With r²SCAN+rVV10, we obtain for C11H17ClPd (P-1) a C–H nearest-neighbor distance of 1.09 Å, a C–C nearest-neighbor distance of 1.39 Å, a Pd–C nearest-neighbor distance of 2.04 Å and a Pd–Cl nearest-neighbor distance of 2.39 Å. With r²SCAN+U shifted to the HSE06 gap, we obtain for spessartine garnet Al2Mn3O12Si3 a photon energy hν at the 10 per micron onset of direct absorption of 7.23 eV, a direct optical absorption coefficient α at λ = 589 nm of 0.00 per μm and a maximum theoretical PV efficiency for a 0.5-micrometer-thick absorber (direct absorption only) of 0.0 %. Calculations on CuPtTi2 (P21/m) with DFT-r2SCAN yield a C46 of -9.8 GPa. Calculations on PbHClF2 (P21/m) with DFT-r2SCAN yield a m_e*[010] of 0.52 m0, an effective mass of electrons at an angle of 8° to the crystallographic c axis of 0.57 m0 and a conduction-band effective mass 8° off the bc-plane normal of 0.80 m0. With DFT-r2SCAN, we obtain for α-tantalum hemicarbide an ε″ (interband, 0.5 eV) of 37, an ε″ (interband, 0.75 eV) of 42, an ε″ (interband, 1 eV) of 36, an ε″ (interband, 1.25 eV) of 29, an ε″ (interband, 1.5 eV) of 24 and an ε″ (interband, 2 eV) of 20. With DFT-r2SCAN, we obtain for AsGeV (P4/nmm) a PDOS(E_F) of vanadium 3d orbitals per eV per atom of V of 0.65, a PDOS(E_F) of germanium 4s orbitals per eV per atom of Ge of 0.004, a PDOS(E_F) of germanium 4p orbitals per eV per atom of Ge of 0.043, a PDOS(E_F) of arsenic 4s orbitals per eV per atom of As of 0.005 and a PDOS(E_F) of arsenic 4p orbitals per eV per atom of As of 0.092. With r²SCAN shifted to the HSE06 gap, we obtain for chlorothionite (Cl2CuK2O4S) a n (E ∥ a, λ = 589 nm) of 1.60, a n_b(589 nm) of 1.55 and a c-axis refractive index at 589 nm of 1.67. With DFT-r2SCAN, we obtain for AlTa2 (I41/amd) a Ta–Al nearest-neighbor distance of 2.81 Å and a Ta–Ta nearest-neighbor distance of 2.81 Å. With DFT-r2SCAN, we obtain for Ac2LuO7Sb (Imma) a Lu 5d orbital occupancy per atom of 1.1, a normalized first moment of the occupied Lu 5d projected density of states about the VBM of -2.42 eV, a Lu 4f orbital occupancy per atom of 14, a normalized first moment of the occupied Lu 4f projected density of states about the VBM of -1.72 eV, an Ac 6d orbital occupancy per atom of 1.0 and a normalized first moment of the occupied Ac 6d projected density of states about the VBM of -2.60 eV. Calculations on CsPS5V (P-1) with r²SCAN+rVV10 yield an electron effective mass along a of 1.5 m0 and an electron effective mass along a direction 15° from [011] of 40 m0. With r²SCAN+rVV10, we obtain for ordered Mg0.75Zn0.25Se (P-43m) an electric field gradient (EFG) V_zz at magnesium nuclei of 0.30 ×10²¹ V/m², a η of the EFG at Mg of 0.00, an unsigned quadrupole coupling constant (QCC) of Mg of 1.43 MHz, a position of the highest-frequency peak in the magnesium NQR spectrum of 0.430 MHz, an electric field gradient (EFG) V_zz at zinc nuclei of 0.00 ×10²¹ V/m² and an electric field gradient (EFG) V_zz at selenium nuclei of 8.93 ×10²¹ V/m². Calculations on C2H3MnN9O (P21/c) with r²SCAN+rVV10 yield an average net Bader charge per Mn atom of 1.54 e, an average net Bader charge per C atom of 1.61 e, an average net Bader charge per O atom of -1.27 e, an average net Bader charge per N atom of -0.59 e and an average net Bader charge per H atom of 0.59 e. Calculations on AlNi2Ti2 (P42/mnm) with DFT-r2SCAN (remark: metallic, and in good metals electrons carry most of the heat) yield a Pugh ratio (K/G) of 2.49, a compressional wave velocity of 6.57 km s⁻¹, a shear wave velocity of 3.36 km s⁻¹, a Debye sound velocity v_D of 3.77 km s⁻¹, a Debye temperature of 468 K and a minimum lattice thermal conductivity κ_min of 1.3 W/mK. Calculations on K2NbH6 (P-62m) with DFT-r2SCAN yield a Nb–H nearest-neighbor distance of 1.86 Å and a K–H nearest-neighbor distance of 2.65 Å. Calculations on MgMn8O30Si10 (P1) with r²SCAN+U yield a magnetization M of 0.20 Bohr magnetons per atom. With r²SCAN+rVV10, we obtain for Ag2BaTe2 (Pnma) a Te 5p orbital occupancy per atom of 5.1 and a normalized first moment of the occupied Te 5p projected density of states about the VBM of -2.56 eV. Calculations on Cl2Cs3F6Sb (C2/m) with DFT-r2SCAN yield a calculated band gap of 3.49 eV. Calculations on BP (R-3m) with DFT-r2SCAN yield a calculated band gap of 0.98 eV. In the lab, BP (zinc blende, F-43m) shows a band gap of 2.0 eV. With DFT-r2SCAN, we obtain for Ag3GeMg2 (P63/mmc) a colour parameter L* of 86, a CIELAB red-green coordinate a* of 1, a colour coordinate b* of 0.00 and a C*_ab of 1. With DFT-r2SCAN, we obtain for C6Ta5Ti (C2/m) a G of 229 GPa, an elastic modulus (E) of 557 GPa, a Poisson's ratio of 0.22, a mass density of 12.9 g/cm^3, a bulk modulus B of 327 GPa and a universal elastic anisotropy (A_U) of 0.17. Experimentally, C6Ta5Ti (alloy, Fm-3m) has a Young's modulus of 544 GPa. With r²SCAN+U, we obtain for MnScInF6 (P312) an In 5p orbital occupancy per atom of 0.3, a normalized first moment of the occupied In 5p projected density of states about the VBM of -4.68 eV, a F 2p orbital occupancy per atom of 5.6 and a normalized first moment of the occupied F 2p projected density of states about the VBM of -4.50 eV. With DFT-r2SCAN, we obtain for the 119Sn Mössbauer resonance in NiSn3Sr (Pmn21) a site-averaged isomer shift δ_IS (CaSnO3 or SnO2 reference) of 2.24 mm/s. With r²SCAN+rVV10, we obtain for Cl8NpRbZn2 (R-3) an enthalpy of formation of -1.90 eV atom⁻¹. Calculations on Rh9TiV2 (P4/mmm) with DFT-r2SCAN yield an ε″ (interband, 3 eV) of 23 and an ε″ (interband, 5 eV) of 6.1.